tin dioxide (SnO2) in Fd-3m, #227 (-2.4% uniaxial strain along [110]) was studied in HSE06, where its calculated bandgap equals 3.69 eV. In experiments on unstrained SnO2 (P42/mnm), the band gap is 3.5 eV (approximate). Within SevenNet-l3i5 (machine-learned potential), CsRbSnF6 in P312 is found to have a bulk modulus of 15 GPa. Within PBEsol+D3(BJ), Si2C3 in C2/m (+1% uniaxial strain along [100]) is found to have a harmonic mean of the directional hole effective masses of 0.425 m0, a strain energy per atom of 1.300 meV/atom and a uniaxial stress (+ tensile, − compressive) of 4.183 GPa. SbSe2 in C2 was studied in rev-vdW-DF2, where its harmonic mean of the directional hole effective masses equals 0.191 m0. NiPd5 in P-62m, #189 was studied in PBEsol, where its single-crystal elastic constant C13 equals 148.9 GPa, its single-crystal elastic constant C33 equals 302.9 GPa, its single-crystal elastic constant C44 equals 37.59 GPa, its maximum spin magnetic moment on a single atom equals 0.975 Bohr magnetons, its Poisson's ratio from the Hill-averaged bulk and shear moduli equals 0.376 and its polycrystalline longitudinal elastic wave velocity vl equals 4.861 km/s. Within PET-OMat-S+D3(BJ) (machine-learned potential), B8 beryllium selenide (at 6 GPa) is found to have a volume per atom of 13.5 Å3/atom. Within PBEsol, CdMgLi2P2 in P-4m2, #115 is found to have an E_form of -0.62 eV per atom. RbUF6 in R-3 was studied in PBEsol, where its density equals 5.177 g/cm³, its ⟨dNN⟩ equals 2.183 Å, its unit-cell parameter a equals 7.784 Å, its lattice parameter c equals 8.023 Å and its mean distance d_avg of the 12 nearest atoms from the Rb site equals 3.083 Å. chalcopyrite silver aluminum selenide in I-42d, #122 (+1% uniaxial strain along [001], other dimensions held) was studied in HSE03, where its calculated bandgap equals 2.09 eV. Experimentally, unstrained AgAlSe2 (I-42d) has a band gap of 2.7 eV (powder, diffuse reflectance). Within PET-OMat-S (machine-learned potential), CrLaC2 in Amm2, #38 is found to have a bulk modulus of 105 GPa. Ni4Ta3 in I4/mmm, #139 (-1% uniaxial strain along [100]) was studied in EAM (force field), where its volume per atom equals 13.6 Å3/atom. Rb2AgHoF6 in I4/m (on the lattice of Rb2NaHoF6) was studied in CAM-B3LYP, where its calculated bandgap equals 7.87 eV. Hf2ZrNi4Ge2Si2 in Immm was studied in BEEF-vdW, where its calculated bandgap equals 0.00 eV. LiCoSe2 in R-3m was studied in PBEsol+DMFT, where its highest long-lived on-site d-electron moment in the paramagnetic (PM) phase equals 0.027 Bohr magnetons and its maximum instantaneous local moment of a d shell equals 1.293 Bohr magnetons. Within HSE06, thortveitite-type indium disilicate (at 3 GPa) is found to have a volume per atom of 11.8 Å3/atom. Measurements on In2Si2O7 (C2/m) at ambient pressure find a volume of 11.89 Å³/atom (300 K, diffraction). Within PBEsol, TaTi5 in P-62m, #189 (-2.4% uniaxial strain along [0001]) is found to have a volume per atom of 16.7 Å3/atom.